DFT results

When LiF (Fm-3m) is calculated with optB86b-vdW, the TO phonon at Γ is 306 cm⁻¹. Experimentally, it has a zone-centre TO phonon of 307 cm⁻¹ (cubic).
We ran RPBE on double perovskite Ba2MgWO6 (Fm-3m) and found that its formation energy is -2.56 eV/atom.
When KAg11V4O16 (Pbca) is calculated with HSE06, the lattice constant a is 10.443 Å, the lattice constant b is 17.241 Å and the lattice constant c is 10.744 Å.
We ran revPBE on NaMnF3 (Pnma) (remark: in its own antiferromagnetic order) and found that its magnetic moment is 0.00 μB/atom.
We ran LAK on tetragonal Fe2B (I4/mcm) and found that its formation energy is -0.12 eV/atom. In the lab, it shows a formation enthalpy of -66.9 kJ/mol (at 298 K).
We ran r2SCAN+rVV10 on fergusonite LaNbO4 (C2/c) and found that its volume is 13.8 Å³/atom. In the lab, it shows a volume of 13.95 Å³/atom (diffraction).
When high-temperature Ru2Ge3 (geometry optimized with r2SCAN) is calculated with HISS, the calculated band gap is 0.90 eV. When it is measured, the band gap is 0.34 eV (tetragonal high-temperature phase, high-temperature phase, gap derived from resistivity, resistivity vs temperature).
When B2 TmCd is calculated with PBE+D3, the longitudinal speed of sound is 3.35 km/s, the transverse speed of sound is 1.79 km/s and the Debye temperature is 200 K.
When NaCl-type NdN (geometry optimized with r2SCAN) is calculated with r2SCAN0 (remark: 4f levels left out), the calculated least direct gap is 1.56 eV.
We ran rev-vdW-DF2 on the Ti-Ag compound Ti2Ag (I4/mmm) and found that its lattice constant a is 2.915 Å and its lattice constant c is 11.945 Å. Experiment gives it a = 2.96, c = 11.85 Å (MoSi2 type (C11b), converted to the accepted unit cell).
We ran HSE06+D3 on Ag2PdO2 (Immm) and found that its formation energy is -0.17 eV/atom.
We ran r2SCAN+D4 on Nd10OSe14 (I41/acd) and found that its volume is 25.5 Å³/atom. As measured, Nd10OSe14 (I41/acd) has a volume of 25.10 Å³/atom (293 K, diffraction).